According to r²SCAN, ordered MgS0.25Te0.75 (R3m) has a lowest zone-center optical phonon frequency (negative if imaginary) of 32.90 cm-1, a relative permittivity ε_r (electronic contribution, averaged over directions) of 4.748, a directionally averaged long-wavelength refractive index of 2.179 and a refractive index difference n_e − n_o of -0.009.
According to PBEsol, the Hf-Mo compound Hf4Mo (R-3m) has a resistivity–mean free path product in the basal plane of 14.49 10⁻¹⁶ Ω m², a ρ_0 × λ (∥ c) of 13.40 10⁻¹⁶ Ω m², a ν_H of 0.327, a longitudinal sound speed in the polycrystalline material of 3.812 km/s, a v_t (polycrystal) of 1.935 km/s and a θ_D^el of 237.9 K.
At the AM05 level, GeBiO2I (I4mm) shows a volume of 20.3 Å³ per atom.
According to PBEsol, chalcopyrite silver aluminum sulfide (I-42d) has a lowest zone-center optical phonon frequency (negative if imaginary) of 34.81 cm-1.
When MgSe (F-43m) is measured, the band gap is 4.05 eV (zinc blende, 300 K). According to PBEsol, zinc-blende magnesium selenide (F-43m) has a theoretical lowest direct bandgap of 2.519 eV.
Measurements on unstrained CdSe (P63mc) find a volume of 28.05 Å³/atom (diffraction). According to optB86b-vdW, cadmium selenide (CdSe) (Fm-3m) (biaxial ε_∥ = +1%, (001) plane) has a volume of 23.4 Å³ per atom.
According to r²SCAN, GeSe2O6 (P21/c) (-1% biaxial strain in the (100) plane) has a volume of 13.9 Å³ per atom.
At the HSE06 level, Pb3Ge7 (R3m) shows a theoretical bandgap of 0.00 eV.